Calculated properties

formula  space group  case  experiment  method  remark  result
(110) Hf1 Mg1 Pd1 Pt1 surface  F-43m, no. 216  11.4-Å-thick slab  -  HSE06  -  theoretical band gap 0.00 eV
SnPt3S8  -  neutral Pt-on-S antisite (site 1 of 4) in a sheet, 36-atom cell  -  HSE06  -  theoretical widest gap near the Fermi level 2.302 eV; theoretical gap between filled and empty levels 2.302 eV
antiperovskite MgCo3C  Pm-3m, no. 221  Pb atom occupying a Mg lattice site (Pb_Mg), 1-in-8 replacement  -  HSE03  doubtful  density of states within about 0.4 eV of the Fermi level 0.437 states/eV per atom; net spin moment of the cell 35.28 μB
calcium carbonate (CaCO3)  P-1, no. 2  neutral Ca vacancy (V_Ca), pure-element reservoirs, 30-atom supercell  -  r2SCAN+D3(BJ)  -  defect formation energy 10.76 eV
(100) Mo8 Nb1 Ta2 surface  C2/m, no. 12  7.8-Å-thick slab  -  MVS  -  density of states within about 0.2 eV of the Fermi level 0.990 states/eV per atom
ordered GaSe0.5S0.5  R-3m, no. 166  neutral S vacancy (V_S), pure-element reservoirs, 32-atom supercell  -  LDA  doubtful: it includes the strain energy of another functional's geometry  defect formation energy 3.38 eV
potassium trifluoroargentate(II) (KAgF3)  I4/mcm, no. 140  -  KAgF3 (Cmmm): volume = 16.10 Å³/atom (diffraction)  SevenNet-l3i5 (machine-learned potential)  -  volume 17.0 Å³ per atom
Ir1 Ni5  C2/m, no. 12  -  -  MACE-MPA-0 (machine-learned potential)  -  energy of formation 0.01 eV per atom
Al6 Ga2 N7 P1  P3m1, no. 156  neutral Al vacancy (V_Al) (site 5 of 6), 48 atoms per supercell  -  r2SCAN  -  density of states within about 0.4 eV of the Fermi level 0.070 states/eV per atom
ZrTi2Te4  C2/m  -  -  PET-MAD-S 1.6 (machine-learned potential)  -  shear modulus (Hill average) 30.66 GPa; Young's modulus (Hill average) 76.88 GPa; Poisson's ratio (Hill average) 0.254; longitudinal speed of sound in a polycrystal 3.825 km/s; transverse speed of sound in a polycrystal 2.198 km/s; elastic Debye temperature 245.1 K
Cd3 Pb1 S2 Se2  Cm, no. 8  -  -  PET-MAD-S 1.6 (machine-learned potential)  -  energy of formation -0.71 eV per atom
pyrochlore calcium pyroantimonate  -  neutral Sb vacancy (V_Sb), 44 atoms per supercell  undoped Ca2Sb2O7 (weberite, Imma): band gap = 3.9 eV  r2SCAN0  -  theoretical widest gap near the Fermi level 1.061 eV; theoretical gap between filled and empty levels 0.074 eV; net spin moment of the cell 5 μB; largest spin moment on one atom 0.724 μB
Ca2Ti2S5O  Fmm2  -  -  HSE06  -  mean distance from S to its 2 nearest neighbours 2.418 Å
potassium chromium disulfide (KCrS2)  P-3m1, no. 164  (11-20) slab, 3.6-Å-thick slab  -  HSE06+SOC  -  net moment 0.75 μB per atom
(0001) Cu1 Pd3 surface  P63/mmc, no. 194  6.7-Å-thick slab  -  r2SCAN  -  work function 5.19 eV
La6 Ni1 Sn2  Fm-3m, no. 225  -  -  HSE06  -  density of states within about 0.2 eV of the Fermi level 0.761 states/eV per atom
Au2 Zr1  -  slab model of the (100) surface, approximately 7 Å thick  -  r2SCAN  -  density of states within about 0.2 eV of the Fermi level 0.730 states/eV per atom
ordered ZnSe0.25Te0.75  P3m1, no. 156  -  -  PET-MAD-S 1.6 (machine-learned potential)  -  energy of formation -0.64 eV per atom
(11-20) Ge1 S2 Sc3 surface  P-3m1, no. 164  5.6-Å-thick slab  -  HSE06  -  work function 3.73 eV
La2AgAu  Pmn21  -  -  PBEsol  -  volume 26.8 Å³ per atom
Nb4RhPt3  P4/mmm  (110) surface, 3.9 Å film  -  PBEsol  -  surface energy 2.61 J/m²
In2 Mn2 Nb1 Ta3  I4/mmm, no. 139  -  -  MACE-MPA-0 (machine-learned potential)  -  shear modulus (Hill average) 35.66 GPa; Young's modulus (Hill average) 97.64 GPa; highest zone-centre vibration of the computed cell 226.4 cm⁻¹; energy of mixing from Nb2MnIn and Ta2MnIn in the P4/mmm structure -1.680 meV/atom; Poisson's ratio (Hill average) 0.369; longitudinal speed of sound in a polycrystal 3.796 km/s
(311) Rh3 V1 surface  Pm-3m, no. 221  4.5-Å-thick slab  -  HSE12s  doubtful: it includes the strain energy of another functional's geometry  surface energy 2.44 J/m²
(110) Al2 Cu1 Pt3 surface  P4/mmm, no. 123  4.0-Å-thick slab  -  r2SCAN  -  work function 4.85 eV
(11-20) Ca2 Cu1 Ni1 surface  R3m, no. 160  6.1-Å-thick slab  -  mBEEF  doubtful: it includes the strain energy of another functional's geometry  surface energy 0.83 J/m²
(010) B2 C1 Y1 surface  Pbam, no. 55  13.6-Å-thick slab  -  r2SCAN  -  density of states within about 0.2 eV of the Fermi level 0.226 states/eV per atom
MgCd5Y3Ag3  Imm2  -  -  PBEsol  -  density of states within about 0.4 eV of the Fermi level 0.426 states/eV per atom; shear modulus (Hill average) 26.11 GPa; Young's modulus (Hill average) 70.06 GPa; highest zone-centre vibration of the computed cell 239.7 cm⁻¹; energy of mixing from Mg2YAg and Cd2YAg in the F-43m structure 3.682 meV/atom; Poisson's ratio (Hill average) 0.342
ordered Sc3Hf0.5Zr0.5  Pmm2, no. 25  -  -  MACE-MPA-0 (machine-learned potential)  -  shear modulus (Hill average) 42.56 GPa; Young's modulus (Hill average) 101.9 GPa; highest zone-centre vibration of the computed cell 204.0 cm⁻¹; energy of mixing from Sc3Zr and Sc3Hf in the Pmmn structure 0.393 meV/atom; Poisson's ratio (Hill average) 0.197; longitudinal speed of sound in a polycrystal 4.844 km/s
Cd2 Se1 Te2 Zn1  P3m1, no. 156  Sb atom occupying a Se lattice site (Sb_Se) (next to 3 Cd and 1 Zn), 1-in-6 replacement  -  PBEsol  doubtful: the moment doesn't fit the electron count, so bands are partly filled on this k-mesh  net spin moment of the cell 0.512 μB; largest spin moment on one atom 0.064 μB
(11-20) Na2 Nb2 S1 Se3 surface  P3m1, no. 156  8.7-Å-thick slab  -  PET-OMAD-S (machine-learned potential)  -  surface energy 1.13 J/m²
Ge2 N4 Zr1  Cc, no. 9  Sc atom occupying a Zr lattice site (Sc_Zr), 1-in-4 replacement  -  HSE06  -  theoretical widest gap near the Fermi level 1.342 eV; theoretical gap between filled and empty levels 1.342 eV; net spin moment of the cell 1 μB; largest spin moment on one atom 0.598 μB
Hf2 S1 Se5 Sn1  Cm, no. 8  -  -  r2SCAN+D3(BJ)  -  mean electron mass 0.43 electron masses